DFT results

* BiSbSe2Te, sheet: DFT-LDA CBM depth below vacuum 4.94 eV
* InGaP2 (P3m1), (11-20) surface, 8.1 Å film: HSE06 hybrid DFT CBM depth below vacuum 3.45 eV
* C (carbon) (R-3m), two-dimensional (2D) nanosheet, 2 layers thick: r2SCAN meta-GGA (remark: doubtful: the k-points may have missed a band edge, or a crossing of bands) CBM depth below vacuum 4.31 eV [measured: C (graphene, P6/mmm): electron affinity = 4.6 eV (monolayer)]
* Y₂TeO₆(10-11) slab (R-3), 4.9 Å thick: HSE06@PBE CBM depth below vacuum 2.44 eV
* O1-NiO2 (P-3m1), sheet, 3 layers: DFT-LDA CBM depth below vacuum 7.43 eV
* Bi₂Te₃ (bismuth telluride) (R-3m), two-dimensional (2D) nanosheet, 2 layers thick: PBE+D3 CBM depth below vacuum 4.41 eV [measured: Bi2Te3 (R-3m): electron affinity = 5.2 eV]
* CdZnCl₄, two-dimensional (2D) nanosheet: HSE06 hybrid DFT CBM depth below vacuum 3.35 eV
* InP (indium phosphide), (1 1 0) face, 16.6 Å thick: DFT (PBEsol) CBM depth below vacuum 4.21 eV [measured: electron affinity = 4.4 eV ((110) face, derived from the photoelectric threshold)]